Computed values

Experimentally, BN (P63/mmc) has a volume of 9.04 Å³/atom (diffraction). rev-vdW-DF2 predicts that h-BN has a cell volume per atom of 9 Å3/atom.

PBE+D3(BJ) predicts that WMo₂ReS₈ in P3m1 ((0001) in-plane biaxial strain of +2.25%, no out-of-plane cell relaxation) has a mean nearest-neighbour (NN) spacing of 2.411 Å, a minimum first-shell coordination distance d_min of Mo of 2.416 Å and a longest Mo–neighbour distance in the first coordination sphere of 2.417 Å.

r2SCAN+D3(BJ) predicts that ZnSnO2 in P4mm has a calculated band gap E_g of 1.8 eV.

PBEsol gives HfGe₃O₈ in Amm2 a cell volume per atom of 10 Å3/atom.

r²SCAN predicts that tetrataenite (NiFe) (at 1.5 gigapascals) has a calculated band gap E_g of 0.0 eV.

PBE predicts that IrCoCuAl in F4̄3m has a density of 11.17 g/cm³, a mean nearest-neighbour (NN) spacing of 2.545 Å, a unit-cell parameter a of 5.878 Å and a mean bond length between the Cu site and its 8 nearest neighbours of 2.545 Å.

PBEsol predicts that TaMoN₂ in P3̄m1 (-1.6% (101̄0) biaxial strain) has a c-axis lattice parameter of 5.639 Å, a density of 12.68 g/cm³, a mean nearest-neighbour (NN) spacing of 2.164 Å, a minimum first-shell coordination distance d_min of Ta of 2.179 Å, a longest Ta–neighbour distance in the first coordination sphere of 2.183 Å and a lattice strain Δd/d_0 of the (101̄0) planes of 1.320 %.

rev-vdW-DF2 predicts that NbPBr in P-6m2 (-0.75% biaxial strain in the (0001) plane) (remark: doubtful) has a density of states N(E) averaged over approximately E_F ± 0.2 eV of 0.399 states/eV per atom.

LDA predicts that Zn₅S₃Se₂ in R3m has an enthalpy of formation of -0.7 eV per atom.

r²SCAN gives Hg4SSeTe2 in P3m1 (+2.4% uniaxial strain along [0001]) an avg. transverse strain ε_T of -0.719 %.

PBEsol gives InAlN2 in Cm a cell volume per atom of 13 Å3/atom.

PBE gives Sc₃GaAlN₅ in R3m a K_0 of 208 GPa.

PBE+D3(BJ) gives W₂MoReS₈ in Pmm2 a density of states N(E) averaged over approximately E_F ± 0.4 eV of 0.231 states/eV per atom.

HSE06@PBE predicts that In₂GaAlN₄ in Cm (uniaxial [100] strain of -0.75%) has a calculated E_g^dir of 1.643 eV.

PBE predicts that Sn2SSe in R-3m (-1.5% biaxial strain in the (11-20) plane) (remark: without LO-TO splitting) has a highest phonon wavenumber at q = 0 (without LO–TO splitting) of 188 cm-1.

PBE gives CdZnSn2Sb4 in I-4 (-3% uniaxial strain along [100]) a c-axis lattice parameter of 13.15 Å, a density of 5.492 g/cm³, a mean nearest-neighbour (NN) spacing of 2.745 Å, a minimum first-shell coordination distance d_min of Cd of 2.829 Å, a longest Cd–neighbour distance in the first coordination sphere of 2.829 Å and an avg. transverse strain ε_T of 1.074 %.

PET-OMat-S (machine-learned potential) predicts that TaWC₂ in R3̄m has a cell volume per atom of 11 Å3/atom.

LDA gives InSbNAs in P3m1 (same cell size and shape as InGaNAs) (remark: doubtful) an average Fermi velocity of 6.253 10⁵ m/s.

PBEsol gives L12 Ni₃Ge in Pm3̄m a lowest zone-centre optic mode frequency (negative when imaginary) of 171.9 cm-1.

PBE predicts that Li4MoFe3P4 in Amm2 (-1% biaxial strain in the (100) plane) has a unit-cell parameter a of 3.705 Å, a cell parameter along the b axis of 7.424 Å, a c-axis lattice parameter of 12.15 Å, a density of 4.124 g/cm³, a mean nearest-neighbour (NN) spacing of 2.367 Å and a minimum first-shell coordination distance d_min of P of 2.227 Å.

PBE predicts that Ba₃SrH₆N₂Se₁₂ in P6̄ (at 8 gigapascals) has a calculated band gap E_g of 0.0 eV.

PBEsol gives ReRu₄Ir₃ in P3m1 (-2% (112̄0) biaxial strain) a unit-cell parameter a of 2.682 Å, a c-axis lattice parameter of 16.93 Å, a density of 18.06 g/cm³, a mean nearest-neighbour (NN) spacing of 2.600 Å, a minimum first-shell coordination distance d_min of Ru of 2.552 Å and a longest Ru–neighbour distance in the first coordination sphere of 2.753 Å.

r²SCAN predicts that LiGaMo₂O₈ in P1̄ (-3.6% (010) biaxial strain) has a lowest zone-centre optic mode frequency (negative when imaginary) of 81.42 cm-1, an average ε_∞ of 3.724 and a long-wavelength refractive index n_∞ averaged over polarisation directions of 1.930.

r²SCAN predicts that Ag4CoNi3O8 in C2/m has a largest local spin magnetic moment μ_spin of 1.450 Bohr magnetons.

PBE predicts that GaAl₂As₃ in P3m1 has a cell volume per atom of 24 Å3/atom.

r²SCAN gives Ti₃NbSi₂Ge₂ in Pmmm a longest Ti–neighbour distance in the first coordination sphere of 2.980 Å.

LAK gives ZnSiSb₂ in R3m a density of states N(E) averaged over approximately E_F ± 0.2 eV of 0.156 states/eV per atom and an average Fermi velocity of 4.631 10⁵ m/s.

GFN1-xTB (tight binding) gives Ge₂Si in Cmcm a K_0 of 74 GPa.

PW91 gives AlTaO4 in Cm (Cm order with 50% unlike pairs) (remark: doubtful: it includes the strain energy of another functional's geometry) a total-energy difference E − E(ordered Cmc21) of -38.66 meV per atom.

PBE gives Al8C3Si3 in Cm (+1% biaxial strain in the (001) plane) a density of states N(E) averaged over approximately E_F ± 0.4 eV of 0.189 states/eV per atom and an avg. in-plane stress (+ = tension) of 1.865 GPa.

vdW-DF-cx predicts that LaBiAl₂O₆ in P4₂/mcm has a directionally averaged hole effective mass (harmonic mean) of 1.176 mₑ and a total-energy difference E − E(ordered I4̄2m) of 2.191 meV per atom.

PBE+U gives EuNi₃Ga₂ in P6/mmm a largest local spin magnetic moment μ_spin of 6.740 Bohr magnetons.